DFT results

We ran PET-OMAD-S (machine-learned potential) on Au5Sn in P-1 and found that its highest zone-centre vibration of the computed cell is 134.9 cm⁻¹.
When ZnRhZr₂ in Fm3̄m, #225 is calculated with PBEsol, the density of states within about 0.2 eV of the Fermi level is 0.947 states/eV per atom and the mean Fermi velocity is 3.429 10⁵ m/s.
We ran LDA on Y2O2Te in I4/mmm (+1.6% uniaxial strain along [100]) and found that its energy relative to the unstrained cell is 2.530 meV/atom and its uniaxial stress, positive in tension is 2.897 GPa.
We ran PBEsol on Cu3Au-type TiPt₃ and found that its formation energy is -0.9 eV per atom.
When PtSrO₃ in Cmcm, #63 is calculated with PET-OMat-S+D3(BJ) (machine-learned potential), the shear modulus (Hill average) is 69.49 GPa, the Young's modulus (Hill average) is 181.2 GPa, the Poisson's ratio (Hill average) is 0.304, the longitudinal speed of sound in a polycrystal is 5.313 km/s, the transverse speed of sound in a polycrystal is 2.821 km/s and the elastic Debye temperature is 403.6 K.
We ran r²SCAN+SOC on WV in Fd3̄m, #227 (-0.75% biaxial strain in the (111) plane) and found that its density of states within about 0.2 eV of the Fermi level is 0.907 states/eV per atom, its mean Fermi velocity is 4.964 10⁵ m/s, its energy relative to the unstrained cell is 1.362 meV/atom and its mean in-plane stress, positive in tension is -1.987 GPa.
When Nb₇Ti in P4/mmm, #123 is calculated with HSE06, the bulk modulus is 170 GPa.
We ran MACE-MPA-0 (machine-learned potential) on TaK₃SeTe₃ in R3m, #160 (+2.4% uniaxial strain along [1-100]) (remark: without LO-TO splitting) and found that its highest zone-center phonon is 270 cm⁻¹.
When Ag₃W in Pmmm, #47 is calculated with HSE06, the lowest optical phonon at the zone centre (negative if imaginary) is 50.93 cm⁻¹.
When In₂PtRhTi₂ in P6̄m2, #187 is calculated with LDA, the volume is 16 Å³ per atom.
We ran r2SCAN on beta′-MoO₃ in P2₁/c, #14 and found that its volume is 13 Å³ per atom. When MoO3 (P21/c) is measured, the volume is 13.34 Å³/atom (diffraction).
We ran HSE06+BSE on wolframite-type TaScO₄ (+2% uniaxial strain along [100], other dimensions held) and found that its binding energy of the lowest direct exciton is 0.648 eV, its energy of the lowest bright exciton is 5.166 eV and its refractive index at 589 nm with excitons is 2.267.
When PtZrSSe₃ in P3m1, #156 (+1.5% biaxial strain in the (0001) plane) is calculated with SCAN+rVV10, the energy relative to the unstrained cell is 5.342 meV/atom and the mean in-plane stress, positive in tension is 2.506 GPa.
When AuNCO in Cmcm (on the lattice of AgNCO) is calculated with r²SCAN+D3(BJ), the calculated band gap is 1.1 eV.
We ran HISS+SOC on BiYK₂S₄ in P2/m, #10 and found that its calculated band gap is 2.5 eV.
When LaAgNiZn in R3m (on the lattice of LaRhNiZn) is calculated with PBEsol, the density of states within about 0.2 eV of the Fermi level is 0.600 states/eV per atom, the mean Fermi velocity is 4.314 10⁵ m/s, the Drude plasma energy (mean over directions) is 4.597 eV, the Drude plasma energy (in the basal plane) is 5.173 eV, the Drude plasma energy (along c) is 3.144 eV and the resistivity times mean free path, ρλ (mean over directions) is 12.53 10⁻¹⁶ Ω m².
We ran r²SCAN+rVV10 on Pb₃Mn₂Se₂Te₃ in R3m, #160 (remark: not the ground state) and found that its volume is 28 Å³ per atom.
When CuZr₂As₄ in P4̄m2, #115 (-1.5% biaxial strain in the (001) plane) is calculated with MACE-MPA-0 (machine-learned potential), the volume is 18 Å³ per atom.
When BaMg2Cu2 in I4/mmm (-0.75% uniaxial strain along [001]) is calculated with PBEsol, the volume is 23 Å³ per atom.
We ran PBEsol on ZnCu₂GeSe₃Te in Cm, #8 and found that its formation energy is -0.3 eV per atom.
When Pd₃ScMg₂ in P4/mmm, #123 (-1.5% uniaxial strain along [110]) is calculated with AM05 (remark: doubtful), the energy relative to the unstrained cell is 1.574 meV/atom.
We ran PBEsol on Hg2SnGeAsP3 in P1 and found that its shear modulus (Hill average) is 31.56 GPa, its Young's modulus (Hill average) is 81.78 GPa, its highest zone-centre vibration of the computed cell is 350.8 cm⁻¹, its energy of mixing from Hg2SnGeP4 and Hg2SnGeAs4 in the I-4 structure is 2.296 meV/atom, its Poisson's ratio (Hill average) is 0.296 and its longitudinal speed of sound in a polycrystal is 4.090 km/s.
We ran HSE06 on CuNbO3 in C2/m (+2% biaxial strain in the (001) plane) and found that its calculated band gap is 2.3 eV. In the lab, unstrained CuNbO3 (C2/m) shows a band gap of 1.89 eV (powder, diffuse reflectance).
When Ga₂SeTe₂ in Cc, #9 is calculated with MACE-MPA-0 (machine-learned potential), the volume is 31 Å³ per atom.
When CsBr in R3m, #160 is calculated with HSE06, the calculated smallest direct gap is 5.215 eV. As measured, CsBr (Pm-3m) has a band gap of 7.3 eV.
When AgCsC₂ in P4₂/mmc, #131 is calculated with PBEsol, the volume is 29 Å³ per atom.
We ran r2SCAN on Mg₂GeO₄ in Imma, #74 (+2% uniaxial strain along [001], other dimensions held) and found that its lowest optical phonon at the zone centre (negative if imaginary) is 157.7 cm⁻¹.
We ran DD-RSH-CAM+SOC on ottemannite Sn₂S₃ in Pnma, #62 (-1.5% biaxial strain in the (001) plane, other dimensions held) and found that its calculated band gap is 1.2 eV. Measurements on unstrained Sn2S3 (Pnma) find a band gap of 1.1 eV.
We ran PBEsol on Zr₂MgN in C2/m, #12 and found that its density of states within about 0.4 eV of the Fermi level is 0.599 states/eV per atom.
When ZrGeO4 in I41/a (+0.75% biaxial strain in the (001) plane) is calculated with rigid-ion Morse (force field), the energy relative to the unstrained cell is 2.199 meV/atom and the mean in-plane stress, positive in tension is 4.389 GPa.
We ran vdW-DF-C09 on PtRh₂Mo₃ in P3m1, #156 and found that its density of states within about 0.2 eV of the Fermi level is 1.058 states/eV per atom.
When Fe₂Ir₂CaSrSi₄ in C222, #21 (on the lattice of SrCaIr2Fe2Ge4) is calculated with HSE06, the calculated band gap is 0.0 eV.